Calculated properties

* tetragonal Lu1 P1 Pt5 (P4/mmm): MVS theoretical band-gap energy 0.00 eV
* monoclinic Cl6 Ir1 Mn1 (C2), free-standing 2D crystal, 2L: r2SCAN+rVV10 (remark: doubtful: the gap is so narrow that the bands may be crossed or inverted) theoretical band-gap energy 0.08 eV
* rhombohedral Au2 Sb1 Sn1 (R3m), (11-20) surface, slab thickness = 8.3 Å: DFT-HSE06 theoretical band-gap energy 0.00 eV
* tetragonal Au3 Ca2 Sr1 (P4/mmm), (110) surface, slab thickness = 12.9 Å: MS1 theoretical band-gap energy 0.00 eV
* LuCrO4 (I41/amd), (110) surface, 9.9 Å film: DFT-PBEsol theoretical band-gap energy 0.00 eV
* marcasite-type ruthenium dinitride, (001) surface, slab thickness = 5.3 Å: r2SCAN+SOC theoretical band-gap energy 0.00 eV
* rhombohedral Ac1 Cs1 S2 (R-3m), (11-20) surface, slab thickness = 6.6 Å: HSEsol theoretical band-gap energy 2.54 eV
* orthorhombic ordered Ga0.5Al0.5Sb (Pmn2_1), (100) surface, slab thickness = 8.7 Å: GW (G0W0 from r2SCAN) theoretical band-gap energy 2.01 eV
* rhombohedral Mo1 Ta6 (R-3), (10-10) surface, slab thickness = 10.5 Å: DFT-HSE06 theoretical band-gap energy 0.00 eV
* 4H-silicon carbide (P6_3mc), (10-10) surface, H-passivated thin film, t = 5.3 Å: DFT-PBEsol theoretical band-gap energy 3.03 eV; vs observed: bulk SiC (4H polytype, P63mc): band gap = 3.26 eV
* rhombohedral Al1 Ga2 Rh4 Y1 (R-3m), (10-10) surface, slab thickness = 3.7 Å: DFT-HSE06 theoretical band-gap energy 0.00 eV
* monoclinic Mo8 Ti1 (C2/m), (100) surface, slab thickness = 12.0 Å: DFT (LDA) theoretical band-gap energy 0.00 eV
* FePt5 (P-62m), (10-10) surface, 12.4 Å film: DFT-HSE06 theoretical band-gap energy 0.00 eV
* monoclinic As3 Ta1 W1 (C2/m), (001) surface, slab thickness = 8.0 Å: vdW-DF3-opt1 theoretical band-gap energy 0.00 eV
* Rb2Se5 (C2/m), (010) surface, 21.2 Å film: HSE12 theoretical band-gap energy 1.85 eV
* ZnHgV2O7 (C2): LC-ωPBE theoretical band-gap energy 8.74 eV
* monoclinic As2 S1 Sc6 (C2/m), (110) surface, slab thickness = 14.1 Å: DFT-HSE06 theoretical band-gap energy 0.00 eV
* monoclinic Ni1 Y1 Zn3 (P2_1/m), (010) surface, slab thickness = 4.0 Å: HSE12s theoretical band-gap energy 0.00 eV
* LaBiO3 (R-3), (10-11) surface, 10.2 Å film: DFT-HSE06 theoretical band-gap energy 3.89 eV
* hexagonal Al3 Zn4 (P6_3/m): DFT-HSE06 theoretical band-gap energy 0.00 eV
* monoclinic Al1 Ga1 In8 P6 Sb4 (C2): DFT-HSE06 theoretical band-gap energy 0.61 eV
* orthorhombic Cl2 N2 O4 Pd1 Rb2 (Cmce), (001) surface, slab thickness = 11.6 Å: DFT-PBEsol theoretical band-gap energy 1.83 eV
* alpha-VIr (Cmmm), (100) surface, slab thickness = 5.8 Å: HSE12s theoretical band-gap energy 0.00 eV
* Rb2H2Te (C2/c): DFT-HSE06 theoretical band-gap energy 3.83 eV